DFT results

When a neutral Nb vacancy (VNb) (site 1 of 2) in hexagonal TaNb₄N₅ (space group P6̄m2) (40-atom simulation cell) is calculated with DFT-PBEsol, the near-Fermi-level density of states (DOS, window half-width ≈ 0.4 eV) is 0.235 states/eV per atom.
When N incorporated on the C sublattice (NC) in rhombohedral CSi₃ (space group R3̄m) (site fraction 1/8) is calculated with GFN1-xTB (tight binding), the near-Fermi-level density of states (DOS, window half-width ≈ 0.4 eV) is 0.199 states/eV per atom.
We ran DFT (LDA) on tetragonal BaMn₂P₂ (space group I4/mmm) and found that its near-Fermi-level density of states (DOS, window half-width ≈ 0.4 eV) is 0.833 states/eV per atom, its spin polarisation near the Fermi level is -31.95 % and its largest local spin magnetic moment μ_spin is 1.253 Bohr magnetons. As measured, BaMn2P2 (ThCr2Si2-type tetragonal, I4/mmm) has an ordered moment of 4.2 μB (powder, for Mn, neutron diffraction).
When Zn incorporated on the Al sublattice (ZnAl) in cubic Zr₆AlSn (space group Pm3̄) (site fraction 1/4) is calculated with DFT-r2SCAN, the near-Fermi-level density of states (DOS, window half-width ≈ 0.4 eV) is 1.113 states/eV per atom.
When orthorhombic Ta₄C₃N (space group Fmm2) is calculated with DFT-PBE, the near-Fermi-level density of states (DOS, window half-width ≈ 0.4 eV) is 0.627 states/eV per atom.
When Sn3Si4Ge (space group R3) is calculated with DFT (LDA), the near-Fermi-level density of states (DOS, window half-width ≈ 0.4 eV) is 0.259 states/eV per atom.
When Mn incorporated on the Ti sublattice (MnTi) (next to 4 Mo and 6 Si) in orthorhombic NbMoTi₂Si₄ (space group Pmm2) (site fraction 1/8) is calculated with DFT-PBEsol, the near-Fermi-level density of states (DOS, window half-width ≈ 0.4 eV) is 0.564 states/eV per atom, the spin polarisation near the Fermi level is -0.26 %, the net μ_spin per cell is 1.791 Bohr magnetons and the largest local spin magnetic moment μ_spin is 1.830 Bohr magnetons.
When a neutral C interstitial (Cᵢ) in trigonal NbMoC₂ (space group P3̄m1) (36-atom simulation cell) is calculated with DFT (LDA), the near-Fermi-level density of states (DOS, window half-width ≈ 0.4 eV) is 0.525 states/eV per atom.
We ran optB88-vdW on a P substitutional (PSn) in gray tin (tin) (site fraction 1/32) and found that its near-Fermi-level density of states (DOS, window half-width ≈ 0.4 eV) is 0.144 states/eV per atom.
When SnBi2SeS2 (space group Immm) is calculated with SCAN, the near-Fermi-level density of states (DOS, window half-width ≈ 0.4 eV) is 0.446 states/eV per atom.
We ran DFT-PBEsol on Sn incorporated on the Zn sublattice (SnZn) (next to 8 Al and 4 Zn) in monoclinic Zn₃Al₅ (space group P2/m) (site fraction 1/12) (remark: doubtful: the k-mesh, or the interpolation on it, may be too coarse) and found that its near-Fermi-level density of states (DOS, window half-width ≈ 0.4 eV) is 0.344 states/eV per atom.
We ran DFT-PBE on tetragonal CuZr₂Sb₃ (space group P4̄m2) and found that its near-Fermi-level density of states (DOS, window half-width ≈ 0.4 eV) is 0.551 states/eV per atom.
We ran DFT-r2SCAN on Ta3Nb (space group Fm-3m) and found that its near-Fermi-level density of states (DOS, window half-width ≈ 0.4 eV) is 1.259 states/eV per atom.
When Si substituting for Ge in BeGeAs2 (space group R3m) (1 in 7) is calculated with r²SCAN+D3(BJ), the near-Fermi-level density of states (DOS, window half-width ≈ 0.4 eV) is 0.040 states/eV per atom.
We ran r²SCAN+rVV10 on ThNi2B2C (space group I4/mmm) and found that its near-Fermi-level density of states (DOS, window half-width ≈ 0.4 eV) is 0.491 states/eV per atom.
We ran DFT-PBEsol on hexagonal MgY₂C₂ (space group P6̄m2) (remark: doubtful: the average over energy may be far from the value at the Fermi level itself, and can even change the other way) and found that its near-Fermi-level density of states (DOS, window half-width ≈ 0.4 eV) is 0.267 states/eV per atom.
We ran RPBE on Al incorporated on the Ge sublattice (AlGe) in trigonal GeSi₄C (space group P3m1) (site fraction 1/4) and found that its near-Fermi-level density of states (DOS, window half-width ≈ 0.4 eV) is 0.126 states/eV per atom.
We ran AM05 on HfZr5N6 (space group Pmmm) and found that its near-Fermi-level density of states (DOS, window half-width ≈ 0.4 eV) is 0.302 states/eV per atom.
When I substituting for Se (site 2 of 3) in ZrPt2Se6 (space group P-3m1) (1 in 24) is calculated with rev-vdW-DF2, the near-Fermi-level density of states (DOS, window half-width ≈ 0.4 eV) is 0.314 states/eV per atom.
When zinc-blende SnGe is calculated with rev-vdW-DF2, the near-Fermi-level density of states (DOS, window half-width ≈ 0.4 eV) is 0.075 states/eV per atom.
When a neutral Ta vacancy (VTa) in a sheet of TaNbS₂Se₂ (36-atom simulation cell) is calculated with DFT-PBEsol, the near-Fermi-level density of states (DOS, window half-width ≈ 0.4 eV) is 0.444 states/eV per atom.
We ran rev-vdW-DF2 on Hg incorporated on the Ag sublattice (HgAg) (9-fold site) in hexagonal RbAg₄In₆ (space group P6̄m2) (with 8.33% mercury) and found that its near-Fermi-level density of states (DOS, window half-width ≈ 0.4 eV) is 0.379 states/eV per atom.
When In incorporated on the Sn sublattice (InSn) (site 2 of 4) in monoclinic Sn₂Ge₂C (space group Cm) (with 8.33% indium) is calculated with DFT-r2SCAN, the near-Fermi-level density of states (DOS, window half-width ≈ 0.4 eV) is 0.107 states/eV per atom.
When La incorporated on the Ba sublattice (LaBa) in tetragonal BaTi₂As₂O (space group P4/mmm) (site fraction 1/4) is calculated with LAK, the near-Fermi-level density of states (DOS, window half-width ≈ 0.4 eV) is 0.554 states/eV per atom.